PBE gives AgSn3 in Pm-3m, cubic a theoretical density of 7.566 g cm⁻³, an average nearest-neighbour interatomic distance of 3.302 Å, a unit-cell parameter a of 4.670 Å and a ⟨d⟩ from the Sn site to its 12 NNs of 3.302 Å.
GFN1-xTB (tight binding) gives GeSi7 in P-4m2, tetragonal a VRH shear modulus G of 44.73 GPa, a modulus of elasticity (Hill average) of 113.8 GPa, an elastic stiffness constant C11 of 150.4 GPa, an elastic stiffness constant C12 of 38.24 GPa and an elastic stiffness constant C13 of 61.50 GPa.
r²SCAN gives SiSn in P63mc a B0 of 64 GPa.
PBE+D3(BJ) gives Al3B5P8 in P3m1 (on the lattice of Al3B5As8) a density of states within about 0.4 eV of the Fermi energy of 0.284 states/eV per atom.
rVV10 gives In2B2N3As in Pmm2, orthorhombic a cell volume per atom of 17.3 Å^3/atom.
revPBE predicts that GaAlNP in Pmm2, orthorhombic (remark: doubtful) has a density of states within about 0.2 eV of the Fermi energy of 0.032 states/eV per atom.
PBE gives Cu3Co3Ni4 in P4mm, tetragonal a cell volume per atom of 11.2 Å^3/atom.
MACE-MPA-0 (machine-learned potential) predicts that B4Ge in R-3m, rhombohedral has a cell volume per atom of 9.6 Å^3/atom.
r²SCAN predicts that Ni3Ag3Sn2 in Pmm2, orthorhombic has a cell volume per atom of 15.7 Å^3/atom.
PBEsol gives rhombohedral perovskite LaAlO3 ((11-20) in-plane biaxial strain of +2%) a unit-cell parameter a of 5.416 Å, a cell length c of 13.31 Å, a theoretical density of 6.414 g cm⁻³, an average nearest-neighbour interatomic distance of 2.029 Å, a d_min(Al–first shell) of 1.905 Å and a largest Al–ligand distance in the first coordination shell of 1.928 Å. Measurements on unstrained LaAlO3 (rhombohedral perovskite, R-3c) find a = 5.366, c = 13.109 Å (single crystal, 300 K, hexagonal setting, single-crystal XRD) and a density of 6.51 g/cm³.
PBEsol gives ZrTiO4 in Cm (+1.6% uniaxial strain along [010], other dimensions held) (remark: doubtful) a hole effective mass mh* harmonically averaged over directions of 6.269 m_e.
r²SCAN+rVV10 predicts that W2MoN3 in P3m1, trigonal has a density of states within about 0.4 eV of the Fermi energy of 0.664 states/eV per atom.
r²SCAN gives HfTiCl8 in P2, monoclinic (remark: doubtful) a me* of 5.23 m_e.
r²SCAN predicts that Mg2Cd2SeTe3 in Amm2, orthorhombic (remark: doubtful: it includes the strain energy of another functional's geometry) has a ΔHf of -0.86 eV per atom.
MACE-MPA-0 (machine-learned potential) predicts that YAlTaNbO8 in P2, monoclinic has a ΔHf of -3.11 eV per atom.
CHGNet 0.3.0 (machine-learned potential) gives ZrVN2 in P4/mmm, tetragonal (uniaxial ε_[110] = +2.25%, ε⊥ = 0) an E_strain of 5.369 meV per atom and a tension-positive uniaxial stress of 6.140 GPa.
PBE predicts that Ni2B in I4/mcm, tetragonal has a cell volume per atom of 8.8 Å^3/atom. Experimentally, Ni2B (I4/mcm) has a volume of 8.82 Å³/atom (diffraction).
PBEsol predicts that CsO3Cl in R3m has an elastic stiffness constant C33 of 16.04 GPa, an elastic stiffness constant C44 of 8.29 GPa, a Poisson's ratio from the Hill-averaged bulk and shear moduli of 0.272, an isotropic aggregate VP of 2.665 km/s, a speed of sound (shear waves, polycrystal) of 1.492 km/s and a Debye temperature from elastic wave velocities of 183.6 K.
PBEsol gives Ir3NiSi8 in R-3m, rhombohedral a density of states within about 0.4 eV of the Fermi energy of 0.283 states/eV per atom.
PBE gives an isolated sheet of ZrSnTe4 (biaxial in-plane strain ε = +1%) (remark: doubtful) a density of states within about 0.2 eV of the Fermi energy of 0.353 states/eV per atom.
MACE-MPA-0 (machine-learned potential) gives TiNb4VN6 in P3m1, trigonal a B0 of 286 GPa.
PBE gives MgZnO2 in P-4m2, tetragonal (sheared by +4.5% between the [100] and [001] axes) a minimum optical phonon frequency ω_min at the Γ point (imaginary modes negative) of 180.3 cm-1 and an average electronic part of the relative permittivity of 3.784.
LDA predicts that AgInSn in P3m1, trigonal has a ΔHf of 0.06 eV per atom.
PET-OMat-S (machine-learned potential) gives δ′-NbN in P63/mmc (started as NiAs type) a ΔHf of -0.94 eV per atom. As measured, NbN (phase not stated) has a formation enthalpy of -56.2 kcal/mol (298 K).
PET-OMAD-S (machine-learned potential) predicts that RhCuAl4 in I422, tetragonal has a cell volume per atom of 14.8 Å^3/atom.
PBE gives K2Zn3P2Br2 in Ima2 (+4.5% shear strain between [001] and [100]) a hole effective mass mh* harmonically averaged over directions of 1.151 m_e, an E_strain of -0.157 meV per atom and a τ_shear of -0.033 GPa.
PW91 predicts that SiO2 in Pna21, orthorhombic (-1.5% uniaxial deformation along [001]) (remark: doubtful) has a hole effective mass mh* harmonically averaged over directions of 2.198 m_e.
PET-MAD-S 1.6+D3(BJ) (machine-learned potential) gives spinel Zr3N4 a VRH shear modulus G of 96.98 GPa, a modulus of elasticity (Hill average) of 253.7 GPa, an elastic stiffness constant C11 of 319.5 GPa, an elastic stiffness constant C12 of 171.1 GPa, an elastic stiffness constant C44 of 116.0 GPa and a Poisson's ratio from the Hill-averaged bulk and shear moduli of 0.308. Experimentally, Zr3N4 (Pnma) has a Young's modulus of 171.5 GPa (film, mean of five paired hardness and modulus readings).
PET-OMat-S (machine-learned potential) gives ScTlS2 in P63/mmc, hexagonal ((10-10) in-plane biaxial strain of +2.4%) a cell volume per atom of 24.3 Å^3/atom.
MACE-MPA-0 (machine-learned potential) predicts that AgAl5 in C2/m, monoclinic has a VRH shear modulus G of 21.79 GPa, a modulus of elasticity (Hill average) of 60.08 GPa, a Poisson's ratio from the Hill-averaged bulk and shear moduli of 0.379, an isotropic aggregate VP of 5.248 km/s, a speed of sound (shear waves, polycrystal) of 2.320 km/s and a Debye temperature from elastic wave velocities of 305.6 K.
PBEsol gives AuAg3 in P63/mmc, hexagonal a ΔHf of -0.04 eV per atom.
PBEsol gives BaSrHf2O6 in P4/mmm, tetragonal a cell volume per atom of 14.1 Å^3/atom.